We ran HSE on Sr3Ga2O6 (I4/mmm) and found that its length of lattice vector a is 3.848 Å, its length of lattice vector c is 20.17 Å, its density ρ is 5.540 g cm⁻³ and its average nearest-neighbor distance ⟨d<sub>NN</sub>⟩ is 2.072 Å.
We ran GGA-PBEsol on Nb2Ta (C2/m) and found that its length of lattice vector a is 4.632 Å, its length of lattice vector b is 4.623 Å, its length of lattice vector c is 5.446 Å, its density ρ is 11.56 g cm⁻³, its average nearest-neighbor distance ⟨d<sub>NN</sub>⟩ is 2.823 Å and its mean nearest-neighbour (NN) distance of tantalum for a coordination number of 8 is 2.844 Å.
In experiments on CuAlS2 (I-42d), a = 5.323 Å and the density is 3.47 g/cm³ (chalcopyrite). When chalcopyrite CuAlS2 (I-42d) is calculated with r²SCAN, the length of lattice vector a is 5.295 Å, the length of lattice vector c is 10.48 Å, the density ρ is 3.497 g cm⁻³ and the average nearest-neighbor distance ⟨d<sub>NN</sub>⟩ is 2.274 Å.
We ran r²SCAN on TiTaWMo (Pm) and found that its length of lattice vector a is 2.806 Å, its length of lattice vector b is 4.530 Å, its length of lattice vector c is 5.255 Å, its density ρ is 12.89 g cm⁻³, its average nearest-neighbor distance ⟨d<sub>NN</sub>⟩ is 2.720 Å and its interaxial angle β in the conventional cell is 101.2 °.
We ran r²SCAN on InGa<sub>2</sub>Sn (No. 123) and found that its length of lattice vector a is 5.371 Å, its length of lattice vector c is 3.134 Å, its density ρ is 6.849 g cm⁻³ and its average nearest-neighbor distance ⟨d<sub>NN</sub>⟩ is 3.109 Å.
Experiment gives GeO2 (α, tetragonal, P42/mnm) a density of 6.239 g/cm³ (293 K). We ran r²SCAN on GeO<sub>2</sub> (No. 141) and found that its length of lattice vector a is 3.709 Å, its length of lattice vector c is 9.062 Å, its density ρ is 5.575 g cm⁻³ and its average nearest-neighbor distance ⟨d<sub>NN</sub>⟩ is 1.876 Å.
We ran r²SCAN on LaPt<sub>2</sub>Ga (No. 166) and found that its length of lattice vector a is 4.353 Å, its length of lattice vector c is 15.30 Å, its density ρ is 11.88 g cm⁻³ and its average nearest-neighbor distance ⟨d<sub>NN</sub>⟩ is 2.735 Å.
We ran r²SCAN on RhCu<sub>3</sub> (No. 139) and found that its length of lattice vector a is 3.683 Å, its length of lattice vector c is 7.163 Å, its density ρ is 10.03 g cm⁻³ and its average nearest-neighbor distance ⟨d<sub>NN</sub>⟩ is 2.569 Å.
As measured, NbB (Cmcm) has a = 3.297, b = 8.722, c = 3.165 Å (on the paper's own axes) and a density of 7570 kg/m³, or 7.57 g/cm³ (δ, CrB type). We ran r²SCAN on CrB-type NbB and found that its length of lattice vector a is 3.298 Å, its length of lattice vector b is 8.744 Å, its length of lattice vector c is 3.167 Å, its density ρ is 7.542 g cm⁻³, its average nearest-neighbor distance ⟨d<sub>NN</sub>⟩ is 2.146 Å and its smallest first-neighbour distance of boron is 1.884 Å.
We ran HSE on KTlSn<sub>2</sub>Br<sub>6</sub> (No. 146) and found that its length of lattice vector a is 8.308 Å, its length of lattice vector c is 20.35 Å, its density ρ is 3.934 g cm⁻³ and its average nearest-neighbor distance ⟨d<sub>NN</sub>⟩ is 2.873 Å.
We ran r²SCAN on CuInGe<sub>2</sub>O<sub>6</sub> (No. 146) and found that its length of lattice vector a is 5.150 Å, its length of lattice vector c is 13.17 Å, its density ρ is 6.910 g cm⁻³, its average nearest-neighbor distance ⟨d<sub>NN</sub>⟩ is 1.922 Å and its mean nearest-neighbour (NN) distance of germanium for a coordination number of 6 is 1.930 Å.
Experiment gives Sc2Te3 (phase not stated) a density of 5.29 g/cm³. We ran r²SCAN on Sc<sub>2</sub>Te<sub>3</sub> (No. 148) and found that its length of lattice vector a is 7.188 Å, its length of lattice vector c is 20.51 Å, its density ρ is 5.133 g cm⁻³ and its average nearest-neighbor distance ⟨d<sub>NN</sub>⟩ is 2.912 Å.